With PET-OMAD-S (machine-learned potential), we obtain for Ga2Al3N5 (R3m) (at a pressure of 2 GPa) a κ_l,avg (300 K) of 120.8 W m-1 K-1, a κ_L (⊥ c, 300 K) of 147.4 W m-1 K-1 and an isotopically pure lattice thermal conductivity κ_pure at 300 K, averaged over x, y and z of 128.7 W m-1 K-1. With PBEsol, we obtain for zinc blende CdO a κ_l,avg (300 K) of 15.43 W m-1 K-1 and an isotopically pure lattice thermal conductivity κ_pure at 300 K, averaged over x, y and z of 16.02 W m-1 K-1. Calculations on Cd2SeTe (Pmm2) with PET-OMAD-S (machine-learned potential) yield a κ_l,avg (300 K) of 3.609 W m-1 K-1 and an isotopically pure lattice thermal conductivity κ_pure at 300 K, averaged over x, y and z of 3.663 W m-1 K-1. With r2SCAN, we obtain for Li2Mg2AsP (P-4m2) (2 + 2 superlattice) a κ_l,avg (300 K) of 7.251 W m-1 K-1, a κ_L (⊥ c, 300 K) of 8.088 W m-1 K-1, a κ_L,c(300 K) of 5.577 W m-1 K-1 and an isotopically pure lattice thermal conductivity κ_pure at 300 K, averaged over x, y and z of 7.389 W m-1 K-1. Calculations on rocksaline MgMoN2 ([11-20] axis strained uniaxially by +1.6%) with PET-OMat-S+D3(BJ) (machine-learned potential) yield a κ_l,avg (300 K) of 57.73 W m-1 K-1, a κ_L (⊥ c, 300 K) of 71.97 W m-1 K-1, a κ_L,c(300 K) of 29.25 W m-1 K-1 and an isotopically pure lattice thermal conductivity κ_pure at 300 K, averaged over x, y and z of 71.49 W m-1 K-1. With PET-OMat-S (machine-learned potential), we obtain for chalcopyrite CuInSe2 (I-42d) a κ_l,avg (300 K) of 5.512 W m-1 K-1, a κ_L (⊥ c, 300 K) of 5.563 W m-1 K-1, a κ_L,c(300 K) of 5.409 W m-1 K-1 and an isotopically pure lattice thermal conductivity κ_pure at 300 K, averaged over x, y and z of 5.538 W m-1 K-1. Experimentally, CuInSe2 (I-42d) has a thermal conductivity of 4.6 W/(m K) (300 K) and a thermal conductivity of 3.7 W/(m K) (298 K). Calculations on HgZnTe2 (P-4m2) (under biaxial strain of +1.5% in the (001) plane) with PET-OMat-S (machine-learned potential) yield a κ_l,avg (300 K) of 1.688 W m-1 K-1, a κ_L (⊥ c, 300 K) of 1.954 W m-1 K-1, a κ_L,c(300 K) of 1.155 W m-1 K-1 and an isotopically pure lattice thermal conductivity κ_pure at 300 K, averaged over x, y and z of 1.700 W m-1 K-1. Calculations on zinc blende AlAs (applied [001]–[110] shear of +4.5%) with PET-MAD-S 1.6 (machine-learned potential) yield a κ_l,avg (300 K) of 93.17 W m-1 K-1 and an isotopically pure lattice thermal conductivity κ_pure at 300 K, averaged over x, y and z of 93.17 W m-1 K-1. Experimentally, unstrained AlAs (sphalerite, F-43m) has a thermal conductivity of 84 W/(m K) (300 K). Calculations on Mg3BN3 (P63/m) (at a pressure of 9 GPa) with PET-OMAD-S (machine-learned potential) yield a κ_l,avg (300 K) of 23.26 W m-1 K-1, a κ_L (⊥ c, 300 K) of 20.79 W m-1 K-1, a κ_L,c(300 K) of 28.19 W m-1 K-1 and an isotopically pure lattice thermal conductivity κ_pure at 300 K, averaged over x, y and z of 24.24 W m-1 K-1. With PBEsol, we obtain for Pb3SSeTe (P3m1) (remark: doubtful) a κ_l,avg (300 K) of 1.072 W m-1 K-1 and an isotopically pure lattice thermal conductivity κ_pure at 300 K, averaged over x, y and z of 1.073 W m-1 K-1. With PET-OMAD-S (machine-learned potential), we obtain for Ga5Al3P5As3 (P3m1) a κ_l,avg (300 K) of 27.82 W m-1 K-1, a κ_L (⊥ c, 300 K) of 33.24 W m-1 K-1, a κ_L,c(300 K) of 17.00 W m-1 K-1 and an isotopically pure lattice thermal conductivity κ_pure at 300 K, averaged over x, y and z of 28.36 W m-1 K-1. Calculations on NaLiAl2O4 (R-3m) (2 + 2 superlattice) with PET-MAD-S 1.6 (machine-learned potential) yield a κ_l,avg (300 K) of 16.41 W m-1 K-1, a κ_L (⊥ c, 300 K) of 22.26 W m-1 K-1, a κ_L,c(300 K) of 4.731 W m-1 K-1 and an isotopically pure lattice thermal conductivity κ_pure at 300 K, averaged over x, y and z of 16.74 W m-1 K-1. Calculations on inverse spinel Cd2SnO4 (Imma) with PET-OMAD-S (machine-learned potential) yield a κ_l,avg (300 K) of 7.289 W m-1 K-1 and an isotopically pure lattice thermal conductivity κ_pure at 300 K, averaged over x, y and z of 7.401 W m-1 K-1. Calculations on half-Heusler ZrCoSb (F-43m) with PBEsol yield a κ_l,avg (300 K) of 24.10 W m-1 K-1 and an isotopically pure lattice thermal conductivity κ_pure at 300 K, averaged over x, y and z of 25.42 W m-1 K-1. In experiments on ZrCoSb (F-43m), the thermal conductivity is 21 W/(m K) (half-Heusler, 323 K, undoped). Calculations on Be3ZnSe4 (P-43m) with PBEsol yield a κ_l,avg (300 K) of 29.00 W m-1 K-1 and an isotopically pure lattice thermal conductivity κ_pure at 300 K, averaged over x, y and z of 33.42 W m-1 K-1. With PET-OMat-S (machine-learned potential), we obtain for AlBP2 (Pmn21) ([100] axis strained uniaxially by +0.75%) a κ_l,avg (300 K) of 53.48 W m-1 K-1 and an isotopically pure lattice thermal conductivity κ_pure at 300 K, averaged over x, y and z of 54.14 W m-1 K-1. Calculations on SiSnO4 (P21/c) with PET-OMat-S (machine-learned potential) yield a κ_l,avg (300 K) of 7.775 W m-1 K-1 and an isotopically pure lattice thermal conductivity κ_pure at 300 K, averaged over x, y and z of 7.900 W m-1 K-1. With PET-OMat-S (machine-learned potential), we obtain for AgAlO2 (P63/mmc) (+2.25% shear strain between [11-20] and [0001]) a κ_l,avg (300 K) of 34.56 W m-1 K-1, a κ_L (⊥ c, 300 K) of 36.26 W m-1 K-1, a κ_L,c(300 K) of 31.16 W m-1 K-1 and an isotopically pure lattice thermal conductivity κ_pure at 300 K, averaged over x, y and z of 35.06 W m-1 K-1. With PET-OMat-S (machine-learned potential), we obtain for chalcopyrite ZnSiAs2 (I-42d) a κ_l,avg (300 K) of 17.25 W m-1 K-1, a κ_L (⊥ c, 300 K) of 17.42 W m-1 K-1, a κ_L,c(300 K) of 16.91 W m-1 K-1 and an isotopically pure lattice thermal conductivity κ_pure at 300 K, averaged over x, y and z of 17.89 W m-1 K-1. Experiment gives it a thermal conductivity of 14 W/(m K) (300 K) and a thermal conductivity of 14 W/(m K) (298 K). Calculations on GaAl2As2Sb (Imm2) (under biaxial strain of +3.6% in the (010) plane) with PET-OMAD-S (machine-learned potential) yield a κ_l,avg (300 K) of 20.94 W m-1 K-1 and an isotopically pure lattice thermal conductivity κ_pure at 300 K, averaged over x, y and z of 21.21 W m-1 K-1. With PET-OMAD-S (machine-learned potential), we obtain for Ga3Al5As8 (R3m) a κ_l,avg (300 K) of 28.00 W m-1 K-1, a κ_L (⊥ c, 300 K) of 31.22 W m-1 K-1, a κ_L,c(300 K) of 21.57 W m-1 K-1 and an isotopically pure lattice thermal conductivity κ_pure at 300 K, averaged over x, y and z of 28.23 W m-1 K-1. With PBEsol, we obtain for Ga2SbAs (R3m) (superlattice period 4 + 4) a κ_l,avg (300 K) of 15.09 W m-1 K-1, a κ_L (⊥ c, 300 K) of 16.67 W m-1 K-1, a κ_L,c(300 K) of 11.95 W m-1 K-1 and an isotopically pure lattice thermal conductivity κ_pure at 300 K, averaged over x, y and z of 15.35 W m-1 K-1. With PET-OMAD-S (machine-learned potential), we obtain for In3P2As (P3m1) a κ_l,avg (300 K) of 26.53 W m-1 K-1, a κ_L (⊥ c, 300 K) of 27.18 W m-1 K-1, a κ_L,c(300 K) of 25.23 W m-1 K-1 and an isotopically pure lattice thermal conductivity κ_pure at 300 K, averaged over x, y and z of 26.61 W m-1 K-1. Calculations on B4 MgO with PET-MAD-S 1.6 (machine-learned potential) yield a κ_l,avg (300 K) of 101.5 W m-1 K-1, a κ_L (⊥ c, 300 K) of 93.62 W m-1 K-1, a κ_L,c(300 K) of 117.3 W m-1 K-1 and an isotopically pure lattice thermal conductivity κ_pure at 300 K, averaged over x, y and z of 112.1 W m-1 K-1. Measurements on MgO (Fm-3m) find a thermal conductivity of 34.3 W/(m K) (298 K) and a thermal conductivity of 40 W/(m K) (ceramic, 293 K, dense). With PET-MAD-S 1.6 (machine-learned potential), we obtain for Cd8S7O (P3m1) a κ_l,avg (300 K) of 4.469 W m-1 K-1, a κ_L (⊥ c, 300 K) of 4.214 W m-1 K-1, a κ_L,c(300 K) of 4.979 W m-1 K-1 and an isotopically pure lattice thermal conductivity κ_pure at 300 K, averaged over x, y and z of 4.582 W m-1 K-1. Calculations on CaAgAsO4 (Cmcm) with PET-OMat-S (machine-learned potential) yield a κ_l,avg (300 K) of 2.267 W m-1 K-1 and an isotopically pure lattice thermal conductivity κ_pure at 300 K, averaged over x, y and z of 2.272 W m-1 K-1. With rev-vdW-DF2, we obtain for SnPtS4 (P3m1) (superlattice period 2 + 2) a κ_l,avg (300 K) of 29.88 W m-1 K-1, a κ_L (⊥ c, 300 K) of 44.35 W m-1 K-1, a κ_L,c(300 K) of 0.932 W m-1 K-1 and an isotopically pure lattice thermal conductivity κ_pure at 300 K, averaged over x, y and z of 30.87 W m-1 K-1. Calculations on zinc-blende ZnS (F-43m) with PBEsol (remark: doubtful) yield a κ_l,avg (300 K) of 40.77 W m-1 K-1 and an isotopically pure lattice thermal conductivity κ_pure at 300 K, averaged over x, y and z of 47.62 W m-1 K-1. Experimentally, ZnS (F-43m) has a thermal conductivity of 26.4 W/(m K) (zincblende, 273 K, mineral). With PBEsol, we obtain for AlB2As3 (I-4m2) (at 10 GPa) (remark: doubtful: two programs disagree under PBEsol) a κ_l,avg (300 K) of 74.97 W m-1 K-1, a κ_L (⊥ c, 300 K) of 89.69 W m-1 K-1, a κ_L,c(300 K) of 45.53 W m-1 K-1 and an isotopically pure lattice thermal conductivity κ_pure at 300 K, averaged over x, y and z of 75.93 W m-1 K-1. With PET-OMat-S (machine-learned potential), we obtain for GaAl3N4 (P3m1) (at a pressure of 15 GPa) a κ_l,avg (300 K) of 178.8 W m-1 K-1, a κ_L (⊥ c, 300 K) of 221.1 W m-1 K-1, a κ_L,c(300 K) of 94.42 W m-1 K-1 and an isotopically pure lattice thermal conductivity κ_pure at 300 K, averaged over x, y and z of 187.9 W m-1 K-1. With PET-MAD-S 1.6 (machine-learned potential), we obtain for MgIn2Se4 (I-4) a κ_l,avg (300 K) of 4.878 W m-1 K-1, a κ_L (⊥ c, 300 K) of 4.422 W m-1 K-1, a κ_L,c(300 K) of 5.790 W m-1 K-1 and an isotopically pure lattice thermal conductivity κ_pure at 300 K, averaged over x, y and z of 4.959 W m-1 K-1. With PET-OMat-S (machine-learned potential), we obtain for GeSi2 (Imma) ([010] axis strained uniaxially by -0.5%) a κ_l,avg (300 K) of 49.37 W m-1 K-1 and an isotopically pure lattice thermal conductivity κ_pure at 300 K, averaged over x, y and z of 55.17 W m-1 K-1.